DFT results

At the optPBE-vdW level, neutral antisite Zn on the Cd sublattice (site 1 of 3) in trigonal Zn2Cd3MgSe6 (space group P3m1) (supercell of 48 atoms) shows a computed largest spacing between adjacent energy levels near the Fermi level of 0.783 eV and a computed energy gap between occupied and unoccupied states of 0.783 eV.
According to GW (G0W0 from r²SCAN), Ti substituting for Ni in 2H-BaNiO3 (space group P63/mmc) (1 in 6) has a computed largest spacing between adjacent energy levels near the Fermi level of 3.029 eV and a computed energy gap between occupied and unoccupied states of 3.029 eV.
At the r2SCAN meta-GGA level, Sb substituting for Ge (4-fold site) in Ti4Pt3NiGe4 (space group P-4m2) (1 in 16) shows a computed largest spacing between adjacent energy levels near the Fermi level of 0.785 eV and a computed energy gap between occupied and unoccupied states of 0.000 eV.
At the DFT-LDA level, S substituting for As in monoclinic Ca5As4P4 (space group C2/m) (1/8 substitution) (remark: doubtful) shows a computed largest spacing between adjacent energy levels near the Fermi level of 0.209 eV.
At the TPSSh level, a neutral Cl monovacancy in monoclinic OsRb2F2Cl4 (space group C2/m) (supercell of 36 atoms) (remark: doubtful) shows a computed largest spacing between adjacent energy levels near the Fermi level of 0.784 eV.
According to HSE06 hybrid DFT, Nb substituting for Mo in monoclinic ordered W0.75Mo0.25S0.75Se1.25 (space group Pm) (1/4 substitution) has a computed largest spacing between adjacent energy levels near the Fermi level of 1.325 eV and a computed energy gap between occupied and unoccupied states of 0.000 eV.
Measurements on CuBS2 (I-42d) find an optical gap of 3.61 eV (at an unstated temperature, by diffuse reflectance, on a powder). According to HSE06 hybrid DFT, Ni substituting for Cu in CuBS2 (space group I-42d) (1 in 8) has a computed largest spacing between adjacent energy levels near the Fermi level of 2.447 eV, a computed energy gap between occupied and unoccupied states of 2.447 eV, a cell spin magnetic moment of 1 Bohr magnetons and a maximum spin magnetic moment on a single atom of 0.865 Bohr magnetons.
According to GGA-PBEsol, Cl substituting for O (site 1 of 2) in orthorhombic VCa2O3 (space group Immm) (1/24 substitution) has a computed largest spacing between adjacent energy levels near the Fermi level of 0.472 eV and a computed energy gap between occupied and unoccupied states of 0.472 eV.